Crystal & Space group & System & Functional & Remark & Result & lab value \\
\hline
RuTiPb$_{2}$O$_{6}$ & No. 25 & - & r2SCAN & - & density of states within about 0.2 eV of the Fermi level 0.139 states/eV per atom; spin polarisation near the Fermi level -79.12 %; largest spin moment on one atom 1.413 μB & - \\
ZrW2HfSi4 & Pmm2 & at 4 GPa & PBE & - & calculated band gap 0.00 eV & - \\
La4Y2O9 & R3 & +1% biaxial strain in the (0001) plane & PBEsol & - & lattice constant a 6.686 Å; lattice constant c 17.66 Å; density 6.394 g/cm³; mean distance to the nearest neighbour 2.328 Å; shortest distance from Y to its first shell of neighbours 2.208 Å; longest distance from Y to its first shell of neighbours 2.242 Å & - \\
ordered Si$_{0.5}$Sn$_{0.5}$ & No. 160 & - & PBEsol & doubtful: it includes the strain energy of another functional's geometry & formation energy 0.17 eV/atom & - \\
Sn$_{3}$TiS$_{7}$Te & No. 160 & - & GLLB-SC & - & mean electron effective mass 0.67 m_e & - \\
TaLiO$_{3}$ & No. 63 & (100) biaxial strain, ε = -1% & PBEsol & - & volume 13.8 Å³/atom & unstrained TaLiO3 (R3c): volume = 10.57 Å³/atom (293 K, diffraction) \\
K2NiF4-type MnSr$_{2}$O$_{4}$ & - & pressure: 6 GPa & r2SCAN+rVV10 & - & net magnetic moment 0.43 μB/atom & - \\
AgYNa$_{2}$Br$_{6}$ & No. 225 & - & LDA & - & calculated smallest direct gap 2.817 eV & - \\
ordered In$_{0.5}$Ga$_{0.5}$P$_{0.5}$Sb$_{0.5}$ & No. 25 & (010) biaxial strain, ε = -0.8% & PBEsol & - & lowest optical phonon at the zone centre (negative if imaginary) 44.77 cm⁻¹ & - \\
In$_{5}$GaAlN$_{7}$ & R3m, No. 160 & -2.4% biaxial strain in the (0001) plane & PBE & - & lattice constant a 3.369 Å; lattice constant c 60.44 Å; density 6.448 g/cm³; mean distance to the nearest neighbour 2.050 Å; shortest distance from Al to its first shell of neighbours 1.871 Å; longest distance from Al to its first shell of neighbours 2.021 Å & - \\
Ti3Co3Ge2Si & P-6 & - & MACE-MPA-0 (machine-learned potential) & - & shear modulus (Hill average) 71.92 GPa; Young's modulus (Hill average) 190.5 GPa; elastic constant C11 252.2 GPa; elastic constant C12 123.6 GPa; elastic constant C13 157.2 GPa; elastic constant C33 249.7 GPa & - \\
HgP$_{2}$ & No. 96 & - & PET-OMat-S (machine-learned potential) & - & formation energy 0.05 eV/atom & - \\